Crystal & Symmetry & System & Theory & Remark & Result & experiment \\
\hline
Li$_3$Au & Fm$\bar{3}$m & Ga$_{\mathrm{Li}}$ defect (next to 8 Li), 1 in every 24 substituted & PET-OMAD-S (machine-learned potential) & - & ΔE$_{sub}$ -0.26 eV & - \\
GeSb$_2$Se$_4$(11$\bar{2}$0) & R$\bar{3}$m & 9.6 Å slab & PBEsol & doubtful: the cell's symmetry or starting geometry may have kept it from a lower structure & density of states within about 0.2 eV of the Fermi energy 0.300 states/eV per atom & - \\
Co & - & film with its surfaces parallel to the (0001) planes, ~12 Å thick, outermost Co replaced by Ir & PW91 & - & net spin moment 1.13 μB per atom & - \\
Sc$_2$InN$_3$ & P$\bar{3}$m1 & O$_{\mathrm{N}}$ defect (next to 6 Sc), 1 in every 12 substituted & MACE-MPA-0 (machine-learned potential) & - & ΔE$_{sub}$ -2.82 eV & - \\
alpha-quartz SiO2 & P3221 & N substituting for O, 1 in 18 & PBE+D3 & doubtful: it includes the strain energy of another functional's geometry & ΔE$_{sub}$ 4.74 eV & - \\
M'-LuTaO$_4$(010) & - & 5.4 Å slab & r2SCAN & doubtful: it includes the strain energy of another functional's geometry & surface energy γ 0.74 J/m2 & - \\
ordered PbZr$_{0.5}$Ti$_{0.5}$O$_3$ & I4mm & - & WC & doubtful: it includes the strain energy of another functional's geometry & mixing energy relative to PbTiO$_3$ and PbZrO$_3$ in the P4mm structure 2.881 meV/atom & - \\
1T-NbSe$_2$ & - & two-dimensional (2D) nanosheet, thickness 1 layer & LDA & - & WF 5.19 eV & NbSe2 (P63/mmc): work function 5.9 eV \\
TiIrO4 & P21/c & (010) surface, 9.2 Å film & PW91 & doubtful: it includes the strain energy of another functional's geometry & surface energy γ 1.41 J/m2 & - \\
NbCo2Al & P4/mmm & neutral Al-on-Co antisite, 32-atom cell, from the pure elements & PBE & - & formation enthalpy 0.40 eV & - \\
monoclinic ZrO$_2$ & - & - & PBEsol & - & cell volume per atom 11.6 A^3/atom & volume 11.88 Å³/atom (diffraction) \\
wurtzite MgSe & P63mc & (11-20) surface, 8.4 Å film & PBE+D3(BJ) & - & CBM depth below vacuum 3.35 eV & - \\
LiLaVO$_4$ & P4/nmm & - & PBE & - & calculated E$_g$ 0.00 eV & - \\
TaMn$_2$Al(110) & Fm$\bar{3}$m & 6.3 Å slab & LDA & - & net spin moment 0.73 μB per atom & - \\
ordered In$_{0.5}$Ga$_{0.5}$AlO$_3$ & Cm & - & PBE & doubtful: it includes the strain energy of another functional's geometry & heat of formation -2.27 eV/atom & - \\
ordered CdSe$_{0.4}$Te$_{0.6}$ & Cm & Bi$_{\mathrm{Te}}$ defect (site 1 of 3), 1 in every 9 substituted & PBE & doubtful: the moment doesn't fit the electron count, so bands are partly filled on this k-mesh & calculated gap between the highest occupied and lowest unoccupied levels 0.000 eV & - \\
ordered WSe$_{0.5}$Te$_{1.5}$ & P3m1 & Sb$_{\mathrm{Te}}$ defect (site 3 of 3), 1 in every 12 substituted & rev-vdW-DF2 & doubtful & ΔE$_{sub}$ 1.10 eV & - \\
MgPt$_2$Al & P2$_1$ & - & WC & doubtful: it includes the strain energy of another functional's geometry & heat of formation -0.87 eV/atom & - \\
CdHgSe2 & P-4m2 & - & PBE & - & VRH shear modulus G 13.95 GPa; E$_{VRH}$ 37.81 GPa; mixing energy relative to HgSe and CdSe in the F$\bar{4}$3m structure 4.461 meV/atom; ν (Hill average) 0.355; speed of sound (longitudinal, polycrystalline) 3.106 km s⁻¹; polycrystalline transverse sound velocity 1.471 km s⁻¹ & - \\
CuAl$_3$(010) & C2/m & 8.4 Å slab & LDA & - & WF 4.19 eV & - \\
PtMoSe$_3$Te & P3m1 & Bi$_{\mathrm{Te}}$ defect, 1 in every 4 substituted & rev-vdW-DF2 & - & ΔE$_{sub}$ 0.98 eV & - \\
IrSbS(100) & Pmn2$_1$ & 7.7 Å slab & LAK & - & CBM depth below vacuum 4.85 eV & - \\
CaBr$_2$ & - & two-dimensional (2D) nanosheet & PBE+D3(BJ) & - & ionization potential 7.94 eV & - \\
MnFe2Ni & Pmmm & (110) surface, 4.1 Å film & PBEsol & - & net spin moment 2.51 μB per atom & - \\
rock-salt BaO(110) & Fm$\bar{3}$m & 6.0 Å slab & HSE06@PBE & - & calculated E$_g$ 2.24 eV & bulk BaO (rocksalt, Fm-3m): band gap 4.0 eV \\
B$_6$P$_5$As & Cm & - & PBEsol & - & bulk modulus K 164 GPa & - \\
bct C & I4/mmm & neutral C$_{\mathrm{i}}$ defect, 32-atom simulation cell, with respect to the elemental phases & SevenNet-l3i5 (machine-learned potential) & doubtful & formation enthalpy 6.68 eV & - \\
Sb$_2$Te$_3$ & R$\bar{3}$m & two-dimensional (2D) nanosheet, 2 ML & PBEsol+D3(BJ) & - & ionization potential 4.54 eV & - \\
Fe$_2$B(101) & I4/mcm & 6.4 Å slab & PBEsol & - & ⟨d$_{NN}$⟩ 2.048 Å; slab thickness between the outermost nuclei 5.213 Å; smallest interatomic separation 1.967 Å & - \\
Pt$_3$S$_2$Se$_4$ & P$\bar{3}$m1 & Ga$_{\mathrm{Pt}}$ defect (next to 6 Se), 1 in every 12 substituted & GFN1-xTB (tight binding) & - & density of states within about 0.4 eV of the Fermi energy 0.306 states/eV per atom & - \\
ZnGe2SiTe2 & R3m & neutral Ge vacancy (next to 3 Ge and 1 Zn), 24-atom cell & PBE+D3(BJ) & - & mean radial shift ⟨Δr⟩ of the defect's first neighbours (negative if inward) -0.303 Å; maximum atomic displacement in the host lattice 0.496 Å & - \\
MoC & F-43m & (110) surface, 8.2 Å film & PBEsol & - & ⟨d$_{NN}$⟩ 1.960 Å; slab thickness between the outermost nuclei 6.942 Å; smallest interatomic separation 1.918 Å & - \\